Calculated properties

Within GGA-PBE, hexagonal GeSi in P$\bar{6}$m2 is found to have a unit-cell edge length a of 3.954 angstrom and a lattice constant c of 13.05 angstrom. Within GGA-PBEsol, α-elemental iron is found to have a unit-cell edge length a of 2.787 angstrom, a ρ of 8.569 g/cm^3, a mean distance to the closest neighbouring atom of 2.413 angstrom and a closest atom–atom distance of 2.413 angstrom. In experiments on Fe (Im-3m), a = 2.866 Å (bcc, bulk) and the density is 7.874 g/cm³ (at STP). monoclinic PtS$_{2}$SnTe$_{2}$ in Cm was studied in GGA-PBEsol, where its unit-cell edge length a equals 13.12 angstrom, its lattice constant b equals 7.571 angstrom and its lattice constant c equals 7.759 angstrom. tetragonal AlN$_{2}$Y in P4/mmm was studied in GGA-PBE, where its unit-cell edge length a equals 3.267 angstrom, its lattice constant c equals 4.589 angstrom, its ρ equals 4.878 g/cm^3, its mean distance to the closest neighbouring atom equals 2.295 angstrom and its mean bond length at the Al site for 6-fold coordination equals 2.305 angstrom. orthorhombic F$_{4}$MnNi in Cmmm was studied in GGA-PBEsol (remark: not the ground state), where its unit-cell edge length a equals 6.699 angstrom, its lattice constant b equals 6.757 angstrom and its lattice constant c equals 3.174 angstrom. Zn2SSe in P3m1 was studied in GGA-PBE, where its unit-cell edge length a equals 3.946 angstrom and its lattice constant c equals 19.38 angstrom. Ti4AlN3 in P63/mmc was studied in GGA-PBE, where its unit-cell edge length a equals 2.995 angstrom and its lattice constant c equals 23.46 angstrom. Measurements on it find a = 2.988 Å (powder, X-ray diffraction). orthorhombic strontium hafnium oxide in Pnma was studied in GGA-PBEsol, where its unit-cell edge length a equals 5.766 angstrom, its lattice constant b equals 8.114 angstrom and its lattice constant c equals 5.735 angstrom. In experiments on it, a = 4.069 Å (perovskite, pseudocubic one-formula cell, on the paper's own axes). Within PBE+D3(BJ), monoclinic MoS$_{2}$Se$_{2}$Ta in Pm is found to have a unit-cell edge length a of 5.709 angstrom, a lattice constant b of 3.300 angstrom, a lattice constant c of 6.364 angstrom, a ρ of 7.277 g/cm^3, a mean distance to the closest neighbouring atom of 2.469 angstrom and an interaxial angle β in the conventional cell of 108.3 deg. Within GGA-PBE, the Ti$_{Sc}$ defect in cubic scandium(III) nitride (dopant: Ti, 3.7%) is found to have a unit-cell edge length a of 4.505 angstrom, a ⟨d⟩ from the doped site to its 6 NNs of 2.170 angstrom and a lattice volume change on a per-atom basis of -0.868 %. Within GGA-PBE, ilmenite-type NaNbO3 in R-3 is found to have a unit-cell edge length a of 5.382 angstrom, a lattice constant c of 15.86 angstrom, a ρ of 4.103 g/cm^3, a mean distance to the closest neighbouring atom of 1.997 angstrom and a mean bond length at the Nb site for 3-fold coordination of 1.899 angstrom. As measured, it has a = 5.335, c = 15.611 Å (powder, Powder X-ray Rietveld refinement). As measured, NaNbO3 (natroniobite) has a density of 4.4 g/cm³ (natural mineral). GeSi9 in P1 was studied in GGA-PBEsol, where its unit-cell edge length a equals 3.864 angstrom, its lattice constant b equals 3.864 angstrom and its lattice constant c equals 15.91 angstrom. The Fe$_{Cu}$ defect in monoclinic Al$_{2}$CuNi in Cm (dopant: Fe, 16.7%) was studied in GGA-PBE, where its unit-cell edge length a equals 8.885 angstrom, its lattice constant b equals 2.915 angstrom, its lattice constant c equals 4.152 angstrom, its ⟨d⟩ from the doped site to its 13 NNs equals 2.659 angstrom and its lattice volume change on a per-atom basis equals -0.588 %. Within DFT-LDA, Ti3IrSi4 in Pm is found to have a unit-cell edge length a of 4.858 angstrom, a lattice constant b of 3.737 angstrom and a lattice constant c of 6.084 angstrom. Within GGA-PBEsol, the As$_{S}$ defect in rhombohedral CdMgSSe in R3m (1 out of 7) is found to have a unit-cell edge length a of 4.203 angstrom, a lattice constant c of 20.13 angstrom, a ⟨d⟩ from the doped site to its 4 NNs of 2.613 angstrom and a lattice volume change on a per-atom basis of 1.170 %. As substituting for P in LiFeP in P4/nmm (1 in 8) was studied in GGA-PBEsol, where its unit-cell edge length a equals 3.657 angstrom, its lattice constant c equals 5.858 angstrom, its ⟨d⟩ from the doped site to its 4 NNs equals 2.308 angstrom and its lattice volume change on a per-atom basis equals 1.093 %.